PdPtTa2 (#65), under biaxial strain of +0.5% in the (001) plane / WC / DOS within ~0.2 eV of EF 0.650 states/eV per atom / mean Fermi velocity ⟨vF⟩ 5.389 10⁵ m/s
Al3Ru (#59) / LDA / volume per atom 14.8 A^3/atom
TiOsTe (F-43m) / HSE / calculated smallest direct gap 1.395 eV
GaP3 (#166) / optPBE-vdW / volume per atom 18.7 A^3/atom
C3PbSi3Sn (#6), under biaxial strain of -1% in the (001) plane / HSE / calculated band gap Eg 0.00 eV
Ge2TaV2Zr (#99) / r²SCAN / formation enthalpy -0.59 eV atom⁻¹
RbVN2 (Fd-3m) / rev-vdW-DF2 / volume per atom 17.8 A^3/atom
HgI (#139) / M06-SX / calculated smallest direct gap 3.026 eV
GePbTe4 (#97), under biaxial strain of +1% in the (001) plane / HSE (remark: without LO-TO splitting) / highest-frequency Γ mode without LO–TO splitting 183 cm^-1
CN2TiV2 (#164), using the TiNb2CN2 cell parameters / r²SCAN / mean distance to the closest neighbouring atom 2.140 angstrom / average V-site bond length (6 nearest neighbors) 2.206 angstrom
LiLa2TaO6 (P21/c) / GGA-PBEsol / frequency of the lowest Γ-point optical mode (negative values denote imaginary frequencies) 63.55 cm^-1 / average high-frequency dielectric constant 4.826 / long-wavelength index of refraction (isotropic average) 2.197
HfNZr (#65) / r²SCAN / cell length a 7.526 angstrom / unit-cell parameter b 7.667 angstrom / length of lattice vector c 3.275 angstrom / volumetric mass density 9.970 g/cc / mean distance to the closest neighbouring atom 2.243 angstrom
Hf2MoSi6 (C222) / HISS / calculated band gap Eg 0.00 eV
Y3AsTe2 (P-3m1), +0.75% biaxial strain in the (0001) plane / r²SCAN / frequency of the lowest Γ-point optical mode (negative values denote imaginary frequencies) 81.04 cm^-1
ordered MgSe0.6Te0.4 (#44) / r²SCAN / static dielectric constant ε0 7.1
Au3Cu3In2Pd3Sn (#2) / r²SCAN / volume per atom 16.1 A^3/atom
Gd2O7Si2 (#12), under biaxial strain of +0.75% in the (100) plane / GGA-PBEsol / cell length a 6.911 angstrom / unit-cell parameter b 9.152 angstrom / length of lattice vector c 4.785 angstrom / volumetric mass density 5.413 g/cc / mean distance to the closest neighbouring atom 1.755 angstrom / shortest O–X distance (X in the first shell) 1.634 angstrom; vs measured: unstrained Gd2O7Si2 (phase not stated): density 5.34 g/cm³
FeLa2MnO6 (#148) / HSE / formation enthalpy -2.70 eV atom⁻¹
TaVSn (Imma) / MACE-MPA-0 (machine-learned potential) / bulk modulus B 178 GPa
AgLaSe3Sr (#63) / r²SCAN+D3(BJ) / formation enthalpy -1.81 eV atom⁻¹
MgTl2SiSe4 (I-42m), +1% biaxial strain in the (001) plane / r²SCAN / strain-induced change in total energy 0.956 meV per atom / mean biaxial stress (tension positive) 0.555 GPa
YAlO3 (P21/m) / HSE / formation enthalpy -3.44 eV atom⁻¹; vs measured: YAlO3 (perovskite, Pnma): formation enthalpy -1813.4 kJ/mol (298 K)
ClH2Se (#1) / HSE06+D3(BJ) / calculated band gap Eg 4.05 eV
Rb2LiRhBr6 (P-3m1) / HSE / calculated band gap Eg 3.05 eV
O2P4S2SeTe (#8) / r²SCAN+D3(BJ) / volumetric mass density 3.684 g/cc / mean distance to the closest neighbouring atom 1.980 angstrom / cell length a 10.68 angstrom / unit-cell parameter b 3.800 angstrom / length of lattice vector c 9.649 angstrom / conventional-cell β 100.9 deg
HgPb2S5Sn2 (#8), under biaxial strain of +1.5% in the (010) plane / HSE / calculated band gap Eg 1.08 eV
BaH6Mg2 (#123) / LAK / volume per atom 14.0 A^3/atom
CaZrV2O8 (I-4m2) / r²SCAN+D3(BJ) / calculated band gap Eg 2.90 eV
O2PbV (#166), +2% strain applied along the [1-100] axis / r²SCAN / calculated band gap Eg 0.00 eV
BaCaCu2Si2 (#164) / r²SCAN / formation enthalpy -0.36 eV atom⁻¹
YSeF (P63/mmc) / LDA / formation enthalpy -3.05 eV atom⁻¹
Cu3Au-type Pt3V, -1.5% strain applied along the [001] axis / r²SCAN / volume per atom 14.7 A^3/atom; vs measured: unstrained Pt3V (Pm-3m): volume 14.49 Å³/atom (diffraction)